Formula  Symmetry  Case  Theory  Result  lab value
GeSiN2O  Pc  F substituting for O (next to 1 Ge and 1 Si), 1 in 8  DFT-HSE06  calculated largest gap near E_F 1.720 eV; calculated energy separation between the highest filled and lowest empty states 1.668 eV; total magnetization of the cell 1 μB; highest spin moment of any atom 0.184 μB  -
Ba3NiN2O  P4/mmm  oxygen-site phosphorus, 1 in 4  DFT-HSE06  calculated largest gap near E_F 1.302 eV; calculated energy separation between the highest filled and lowest empty states 0.000 eV; total magnetization of the cell 7 μB; highest spin moment of any atom 1.211 μB  -
zircon-type ScVO4  I4_1/amd  vanadium-site arsenic, 1 in 8  DFT-HSE06  calculated largest gap near E_F 4.411 eV; calculated energy separation between the highest filled and lowest empty states 4.411 eV  undoped ScVO4 (I41/amd): optical gap = 3.49 eV (77 K, lowest band of the luminescence excitation spectrum)
Mg2STe  R3m  neutral Mg vacancy (next to 1 S and 3 Te), 64-atom cell  DFT-HSE06  calculated largest gap near E_F 1.478 eV; calculated energy separation between the highest filled and lowest empty states 0.737 eV; total magnetization of the cell 2 μB; highest spin moment of any atom 0.395 μB  -
InAl9Sb10 (indium aluminum antimonide)  P1  aluminum-site tin (site 9 of 9), 1 in 18  WC  calculated largest gap near E_F 0.261 eV; calculated energy separation between the highest filled and lowest empty states 0.000 eV  -
AlBN2  P-4m2  -  WC  calculated largest gap near E_F 2.553 eV; calculated energy separation between the highest filled and lowest empty states 2.553 eV  -
Mg2Cd3S3Te2  Cm  sulfur-site arsenic (site 2 of 3), 1 in 9  DFT-HSE06  calculated largest gap near E_F 1.438 eV; calculated energy separation between the highest filled and lowest empty states 0.000 eV  -
PbSnSSe  Cm  neutral antisite sulfur on the lead sublattice (site 1 of 2), 36-atom cell  HSE12  calculated largest gap near E_F 0.890 eV; calculated energy separation between the highest filled and lowest empty states 0.890 eV  -
YGe2TaO8  I-4  neutral oxygen vacancy defect (site 1 of 2), 24-atom cell  DFT-r2SCAN  calculated largest gap near E_F 2.553 eV; calculated energy separation between the highest filled and lowest empty states 2.553 eV  -
Mg4Zn3O7 (magnesium zinc oxide)  R3m  oxygen-site nitrogen (site 5 of 7), 4.76% N  DFT-PBEsol  calculated largest gap near E_F 1.954 eV; calculated energy separation between the highest filled and lowest empty states 0.000 eV  -
RaCd2Sb2 (radium cadmium antimonide)  P-3m1  cadmium-site silver, 1 in 12  DFT-HSE06  calculated largest gap near E_F 0.275 eV; calculated energy separation between the highest filled and lowest empty states 0.000 eV  -
In6Al2P5As3  P1  neutral indium vacancy defect (site 2 of 6), 32-atom cell  DFT-HSE06  calculated largest gap near E_F 0.676 eV; calculated energy separation between the highest filled and lowest empty states 0.000 eV  -